Computed values

GGA-PBE predicts that tungsten nickel phosphide (WNiP) (No. 189) has a V/N of 12.4 A^3/atom.
r2SCAN meta-GGA predicts that Ca2BiO2(AsO4) (Cmc21) has a V/N of 14.7 A^3/atom. As measured, it has a volume of 14.75 Å³/atom (diffraction).
r2SCAN+U+rVV10 predicts that thallium iron chloride (Tl₃FeCl₅) (No. 63) has a V/N of 26.1 A^3/atom. In the lab, Tl3FeCl5 (I4/mcm) shows a volume of 28.89 Å³/atom (diffraction).
GGA-PBE gives potassium cadmium oxide (K₂CdO₂) (No. 60) a V/N of 19.9 A^3/atom. As measured, it has a volume of 19.20 Å³/atom (diffraction).
r2SCAN meta-GGA gives U3Co13B2 (P6/mmm) a V/N of 12.4 A^3/atom.
r2SCAN meta-GGA predicts that UIrGe (Pnma) has a V/N of 19.0 A^3/atom.
r2SCAN+U gives iron titanium oxide (FeTiO₃) (No. 163) a V/N of 10.7 A^3/atom. Measurements on FeTiO3 (R-3) find a volume of 10.53 Å³/atom (diffraction).
GGA-PBE gives Mn₆Na₅Sb₄As₂ (No. 139) a V/N of 22.5 A^3/atom.